Simulation summary

| Compound | Symmetry | System | experiment | Functional | Remark | Result |
|---|---|---|---|---|---|---|
| B2 PdAl | Pm-3m | +1.6% biaxial strain in the (001) plane, other dimensions held | - | LAK | - | computed energy gap 0.00 eV |
| Zn$_2$In$_2$As$_2$SeS | #6 | strained +2.25% in shear between [100] and [010] | - | hybrid DFT (HSE06) | - | computed energy gap 0.94 eV |
| C$_3$Si$_5$ | #25 | - | - | DFT (PBEsol) | - | average volume per atom 12.8 Å^3/atom |
| CoPtAl$_2$ | #4 | uniaxial strain ∥ [100]: -1.5% | - | hybrid DFT (HSE06) | - | net magnetic moment μ 0.29 μB/atom |
| Co$_3$Pt$_4$Cu$_5$ | #156 | +1.5% [11$\bar{2}$0] uniaxial strain, lateral dimensions fixed | - | hybrid DFT (HSE06) | - | net magnetic moment μ 0.56 μB/atom |
| OsBi$_6$O$_{12}$ | #148 | external pressure of 4 GPa | - | DFT (PBEsol) | - | N(E) within ~0.4 eV of E$_F$ 0.310 states/eV per atom |
| V$_5$Pd | #123 | biaxially strained by -0.8% in the (001) plane | - | DFT (PBEsol) | - | N(E) within ~0.2 eV of E$_F$ 1.109 states/eV per atom; strain energy 1.662 meV per atom; half-trace of the in-plane stress tensor (compression negative) -2.184 GPa |
| MoPd3Si2 | P4/mmm | - | - | DFT (r2SCAN) | - | compression modulus 203 GPa |
| CuAgC$_8$As$_6$ | #8 | - | - | DFT (LDA) | doubtful: it includes the strain energy of another functional's geometry | heat of formation 0.83 eV atom⁻¹ |
| PbGaF$_5$ | #15 | - | - | SOGGA | - | E$_{onset}$ (α = 10 μm⁻¹) 5.144 eV; spectral reflectance at 589 nm 6.580 %; real part of the complex refractive index at 589 nm 1.690; extinction coefficient k at 589 nm 0.000; real part of the complex refractive index at 193 nm 2.038; extinction coefficient k at 193 nm 0.460 |
| CdBi$_2$S$_4$ | #166 | uniaxial strain ∥ [1$\bar{1}$00]: +1.5% | - | PBEsol+D3(BJ) | - | computed direct gap E$_g$,dir 0.927 eV |
| Ca2SnO4 | Fddd | - | - | MACE-MPA-0 (machine-learned potential) | - | heat of formation -2.51 eV atom⁻¹ |
| UAuGa | #194 | - | - | hybrid DFT (HSE06) | - | N(E) within ~0.2 eV of E$_F$ 0.357 states/eV per atom; DOS spin polarization near E$_F$ 4.08 %; maximum atom-resolved spin moment 2.579 μB |
| RbCdCl2Br | P4/mmm | +1% uniaxial strain along [001] | - | DFT (PBEsol) | - | electron effective mass 0.21 m₀ |
| Ti$_2$Co$_6$B | #225 | - | - | WC | - | average volume per atom 10.6 Å^3/atom |
| La$_2$Nb$_2$O$_7$ | #12 | fixed La$_2$Ti$_2$O$_7$ cell | - | PBEsol+DMFT | - | largest paramagnetic-state d-shell local moment at long times 0.269 μB; maximum instantaneous local moment of a d shell 1.462 μB; quasiparticle mass renormalization 1.305 |
| MgMn2Pt9 | P4/mmm | - | - | HISS | - | computed energy gap 0.00 eV |
| Cs$_2$AuH$_5$ | #107 | -3% equibiaxial strain in (001), other strain components zero | - | HSE03 | - | computed energy gap 2.01 eV |
| Cu$_4$ZnCdSi$_2$S$_4$Se$_4$ | #1 | - | - | N12-SX | - | computed energy gap 2.03 eV |
| TiAg$_8$ | #139 | - | - | SevenNet-0 (machine-learned potential) | - | average volume per atom 17.8 Å^3/atom |
| VCd$_3$ | #221 | uniaxial strain ∥ [110]: -1% | - | PBEsol+SOC | not the ground state | net magnetic moment μ 0.67 μB/atom |
| SnAu2H8 | P-1 | +0.8% uniaxial strain along [100] | - | r2SCAN+D3(BJ) | doubtful: the average over energy may be far from the value at the Fermi level itself, and can even change the other way | N(E) within ~0.4 eV of E$_F$ 0.034 states/eV per atom |
| TaMn2Ga | P4/mmm | +3.6% biaxial strain in the (001) plane | - | DFT (r2SCAN) | - | N(E) within ~0.2 eV of E$_F$ 0.499 states/eV per atom; average Fermi velocity 3.694 10⁵ m/s; DOS spin polarization near E$_F$ 36.76 % |
| KSc$_2$NbO$_6$ | #146 | - | - | WC | - | average volume per atom 12.7 Å^3/atom |
| CaMgSc$_8$Cd$_2$Zn$_4$ | #10 | - | - | DFT (PBEsol) | - | average volume per atom 20.6 Å^3/atom |
| Co3Cu3Sn2 | Pmmm | - | - | rev-vdW-DF2 | - | N(E) within ~0.2 eV of E$_F$ 0.941 states/eV per atom; DOS spin polarization near E$_F$ -43.46 %; maximum atom-resolved spin moment 0.729 μB |
| C$_4$H$_6$N$_6$Se$_3$ | #15 | - | - | DFT (LDA) | doubtful | electron effective mass 5.86 m₀ |
| Ni4V2Ge5 | Ibam | +2% uniaxial strain along [100] | - | DFT (PBEsol) | - | computed energy gap 0.00 eV |
| Mn$_5$Co | #189 | - | - | MACE-MPA-0 (machine-learned potential) | - | elastic tensor component C$_{44}$ 55.14 GPa; Voigt-Reuss-Hill Poisson ratio ν$_{VRH}$ 0.314; speed of sound (longitudinal, polycrystalline) 5.761 km/s; transverse elastic wave velocity in the polycrystal 3.000 km/s; elastic Debye temperature θ$_D$ 453.0 K |
| strontium aluminate (SrAl$_2$O$_4$) | #4 | biaxially strained by -1% in the (100) plane | SrAl2O4 (P21): a = 8.444, b = 8.822, c = 5.16 Å (298 K, powder diffraction, on the paper's own axes) | DFT (r2SCAN) | - | cell parameter a 5.207 angstrom; b-axis lattice constant 8.725 angstrom; c-axis length 8.367 angstrom; theoretical density 3.599 g cm⁻³; mean nearest-neighbor separation 1.858 angstrom; shortest bond length from O to its first coordination sphere 1.742 angstrom |
| Mn$_7$Pb | #225 | - | - | DFT (PBEsol) | doubtful | heat of formation 0.39 eV atom⁻¹ |
| Ru$_4$NiRh$_3$Co$_6$ | #6 | - | - | DFT (PBEsol) | - | average volume per atom 12.2 Å^3/atom |